First-principles data

According to DFT-HSE06, ordered Cs0.5K1.5S in Fmmm, no. 69 has a volume of 37.1 Å³/atom.

At the DFT-PBEsol level, MoP2 in Cmc21 (+0.8% biaxial strain in the (001) plane) shows a volume of 14.5 Å³/atom.

According to DFT-PBEsol, Cu1 Mn1 O2 in P-1, no. 2 (+1% uniaxial strain along [100]) has a volume of 11.2 Å³/atom. In experiments on unstrained Cu1 Mn1 O2 (C2/m), the volume is 11.38 Å³/atom (diffraction).

At the DFT-r2SCAN level, Ag4 Te4 Ti1 in I-42m, no. 121 shows a volume of 29.4 Å³/atom.